Computed values

orthorhombic Ag<sub>4</sub>AuCuIn<sub>2</sub> (Pmm2) by SevenNet-0 (machine-learned potential) (remark: without LO-TO splitting) → ω<sub>max</sub>(Γ) 147 cm-1
ThCr2Si2-type Ir<sub>2</sub>Si<sub>2</sub>Y by DFT (r2SCAN) (remark: without LO-TO splitting) → ω<sub>max</sub>(Γ) 485 cm-1
monoclinic Co<sub>3</sub>CuTe<sub>4</sub> (P2/m) by MACE-MPA-0 (machine-learned potential) (remark: without LO-TO splitting) → ω<sub>max</sub>(Γ) 197 cm-1
wurtzite AsIn (P6<sub>3</sub>mc), +1.2% isotropic strain within the (11-20) plane by SevenNet-l3i5 (machine-learned potential) (remark: without LO-TO splitting) → ω<sub>max</sub>(Γ) 201 cm-1; vs experiment: AsIn (P63mc): highest zone-centre phonon = 217.2 cm⁻¹ (nanostructure, 78 K, Raman scattering)
tetragonal InPS<sub>4</sub> (I-4), +2% isotropic strain within the (001) plane by DFT (PBE) (remark: without LO-TO splitting) → ω<sub>max</sub>(Γ) 524 cm-1
rhombohedral InN<sub>2</sub>Sc (R3m) by DFT (PBE) (remark: without LO-TO splitting) → ω<sub>max</sub>(Γ) 615 cm-1
rhombohedral N<sub>2</sub>SnZn (R3m) by DFT (PBE) (remark: without LO-TO splitting) → ω<sub>max</sub>(Γ) 602 cm-1
trigonal Al<sub>3</sub>CuPt (P-3m1) by EAM (force field) (remark: doubtful: it relaxed to a cell whose proportions differ from the given one's by over 8%; without LO-TO splitting) → ω<sub>max</sub>(Γ) 328 cm-1
hexagonal RhRu<sub>3</sub> (P-6m2), under biaxial strain of -1.5% in the (0001) plane, other dimensions fixed by PET-MAD-S 1.6 (machine-learned potential) (remark: without LO-TO splitting) → ω<sub>max</sub>(Γ) 250 cm-1
h-BN (P6<sub>3</sub>/mmc), strained +2.25% in shear between [1-100] and [11-20] by GFN1-xTB (tight binding) (remark: without LO-TO splitting) → ω<sub>max</sub>(Γ) 1269 cm-1; vs experiment: unstrained BN (hexagonal, AA' stacking, P63/mmc): highest zone-centre phonon = 1367 cm⁻¹ (infrared spectroscopy)
rhombohedral BInPSb (R3m), at 6 GPa by DFT (PBEsol) (remark: without LO-TO splitting) → ω<sub>max</sub>(Γ) 722 cm-1
Sr2FeNiO6 (Fm-3m) by PET-OMat-S (machine-learned potential) (remark: without LO-TO splitting) → ω<sub>max</sub>(Γ) 539 cm-1
trigonal AlAs<sub>2</sub>Sb (P3m1) by DFT (PBEsol) (remark: without LO-TO splitting) → ω<sub>max</sub>(Γ) 248 cm-1
cubic CaGa<sub>2</sub> (Fd-3m) by DFT (r2SCAN) (remark: without LO-TO splitting) → ω<sub>max</sub>(Γ) 217 cm-1
tetragonal PbTiO3 (P4mm), +1.6% biaxial strain in the (001) plane by DFT (PBEsol) (remark: without LO-TO splitting) → ω<sub>max</sub>(Γ) 614 cm-1; vs experiment: unstrained PbTiO3 (tetragonal perovskite, P4mm): highest zone-centre phonon = 626.8 cm⁻¹ (ceramic, 300 K, unpolarised Raman)
trigonal BGaP<sub>2</sub> (P3m1) by DFT (PBEsol) (remark: without LO-TO splitting) → ω<sub>max</sub>(Γ) 707 cm-1
orthorhombic CuPt<sub>3</sub> (Pmmm), at 2.5 GPa by DFT (PBE) (remark: without LO-TO splitting) → ω<sub>max</sub>(Γ) 197 cm-1
orthorhombic perovskite BaO<sub>3</sub>Ti, +4.5% [100] uniaxial strain by DFT (PBE) (remark: without LO-TO splitting) → ω<sub>max</sub>(Γ) 517 cm-1; vs experiment: unstrained BaO3Ti (Amm2): highest zone-centre phonon = 532 cm⁻¹ (Raman scattering)
orthorhombic PtRuS<sub>4</sub> (Cmmm) by PET-OMat-S (machine-learned potential) (remark: without LO-TO splitting) → ω<sub>max</sub>(Γ) 415 cm-1
zinc-blende AlP (F-43m), +1.6% isotropic strain within the (110) plane by DFT (PBE) (remark: without LO-TO splitting) → ω<sub>max</sub>(Γ) 418 cm-1; vs experiment: unstrained AlP (sphalerite, F-43m): zone-centre TO phonon = 439 cm⁻¹ (298 K)
tetragonal HfWZn<sub>6</sub> (P4/mmm) by PET-OMat-S (machine-learned potential) (remark: without LO-TO splitting) → ω<sub>max</sub>(Γ) 206 cm-1
tetragonal AsIn<sub>4</sub>P<sub>2</sub>Sb (P-4m2), at 2 GPa by DFT (PBEsol) (remark: without LO-TO splitting) → ω<sub>max</sub>(Γ) 313 cm-1
rhombohedral AlGaO<sub>3</sub> (R32) by DFT (PBEsol) (remark: without LO-TO splitting) → ω<sub>max</sub>(Γ) 700 cm-1
ZnGeO3 (R-3), on the lattice of ZnSnO3 by rigid-ion Morse (force field) (remark: without LO-TO splitting) → ω<sub>max</sub>(Γ) 774 cm-1
hexagonal Pd<sub>2</sub>Si (P6<sub>3</sub>/mmc) by DFT (PBE) (remark: without LO-TO splitting) → ω<sub>max</sub>(Γ) 311 cm-1
R8 Si by Tersoff (force field) (remark: without LO-TO splitting) → ω<sub>max</sub>(Γ) 517 cm-1; vs experiment: Si (diamond cubic, Fd-3m): highest zone-centre phonon = 520 cm⁻¹ (single crystal, micro-Raman)
orthorhombic GeO<sub>8</sub>Sn<sub>3</sub> (Cmmm) by DFT (r2SCAN) (remark: without LO-TO splitting) → ω<sub>max</sub>(Γ) 789 cm-1
sinoite (N<sub>2</sub>OSi<sub>2</sub>), -3% isotropic strain within the (010) plane by DFT (PBEsol) (remark: without LO-TO splitting) → ω<sub>max</sub>(Γ) 1084 cm-1
cubic AgCdSb (F-43m) by DFT (LDA) (remark: without LO-TO splitting) → ω<sub>max</sub>(Γ) 139 cm-1
Ge2SSe (Amm2) by rev-vdW-DF2 (remark: without LO-TO splitting) → ω<sub>max</sub>(Γ) 282 cm-1
tetragonal Br<sub>2</sub>KLi (P4/mmm) by PET-OMAD-S (machine-learned potential) (remark: without LO-TO splitting) → ω<sub>max</sub>(Γ) 306 cm-1
hexagonal MgNa<sub>2</sub>Zn (P6<sub>3</sub>/mmc), fixed Na<sub>2</sub>MgCd cell by PET-MAD-S 1.6 (machine-learned potential) (remark: without LO-TO splitting) → ω<sub>max</sub>(Γ) 174 cm-1